First-principles data

Formula & Symmetry & System & Method & Remark & Result & experiment \\
\hline
Cd$_4$Hf$_3$SnO$_{12}$ & P$\bar{1}$ & +1.5% axial strain in the [001] direction & DFT-r2SCAN & - & median optical excitation energy 8.415 eV; strain energy 2.110 meV per atom; uniaxial stress (tension positive) 3.805 GPa & - \\
ordered MnSe$_{0.2}$Te$_{0.8}$ & I$\bar{4}$m2 & - & MACE-MPA-0 (machine-learned potential) & not the ground state & B$_0$ 39 GPa & - \\
Y2BiSbO6 & R3 & - & HSEsol & - & computed smallest direct gap 4.421 eV & - \\
WNbSi4C6 & P3m1 & - & SevenNet-0 (machine-learned potential) & without LO-TO splitting & ω$_{max}$(Γ) 825 1/cm & - \\
Ta5Mn3 & P4/mmm & +0.75% uniaxial strain along [001] & DFT-r2SCAN & - & a 3.075 Å; cell parameter along the c axis 12.90 Å; crystal density 14.56 g/cm3; average nearest-neighbor distance ⟨d$_{NN}$⟩ 2.652 Å; d$_{min}$(Ta–first shell) 2.649 Å; d$_{max}$ from Ta to its first coordination shell 3.405 Å & - \\
U$_3$O$_8$ & Cmmm & (010) biaxial strain, ε = +0.75% & DFT-PBEsol & doubtful & computed bandgap energy 0.00 eV & U3O8 (Amm2): band gap = 1.89 eV (film, UV-vis spectroscopy) \\
scheelite-type BaWO$_4$ & - & -3.6% axial strain in the [001] direction & PET-OMAD-S (machine-learned potential) & - & volume per atom 16.3 Å³/atom & - \\
TiSiGe & Amm2 & - & DFT-HSE06 & - & computed bandgap energy 0.00 eV & - \\
TaZnAl2 & I-4m2 & - & DFT-PBEsol & - & B$_0$ 136 GPa & - \\
CsInBiH & P3m1 & under biaxial strain of +2% in the (0001) plane, other dimensions fixed & DFT-HSE06 & - & R(589 nm) 26.18 %; RI at 589 nm 2.983; extinction coefficient at 589 nm 0.547; RI at 193 nm 1.216; extinction coefficient at 193 nm 1.729 & - \\
Pb$_2$CdSnTe$_4$ & Imma & Imma-ordered, unlike-pair fraction 62% & DFT (LDA) & - & computed bandgap energy 0.00 eV & - \\
BaAl$_2$SnO$_6$ & P4/mmm & in the BaTi$_2$SnO$_6$ lattice & TASK & - & DOS within ~0.2 eV of E$_F$ 0.274 states/eV per atom & - \\
C$_6$H$_{18}$N$_8$O$_6$Te$_2$ & P$\bar{1}$ & - & r²SCAN+D3(BJ) & doubtful: two programs disagree under rVV10 & a 7.073 Å; unit cell dimension b 7.160 Å & - \\
MgCd$_3$SeTe$_3$ & P3m1 & (0001) biaxial strain, ε = -2.4% & HSEsol & - & energy at which optical absorption first reaches 10 per micrometre 3.048 eV; R(589 nm) 21.72 %; RI at 589 nm 2.740; extinction coefficient at 589 nm 0.114; RI at 193 nm 1.843; extinction coefficient at 193 nm 2.143 & - \\
Hf$_3$FeRh$_2$ & P4/mmm & - & PBEsol+DMFT & - & largest local d moment surviving at long times in the paramagnet 0.708 μB; largest instantaneous d-shell moment m$_{inst}$ 1.795 μB; effective mass enhancement 1.546 & - \\
Ge$_3$S$_4$Te$_2$ & P3m1 & - & r²SCAN+D3(BJ) & - & a 3.455 Å; cell parameter along the c axis 19.33 Å; crystal density 4.997 g/cm3; average nearest-neighbor distance ⟨d$_{NN}$⟩ 2.533 Å; d$_{min}$(S–first shell) 2.392 Å; d$_{max}$ from S to its first coordination shell 2.424 Å & - \\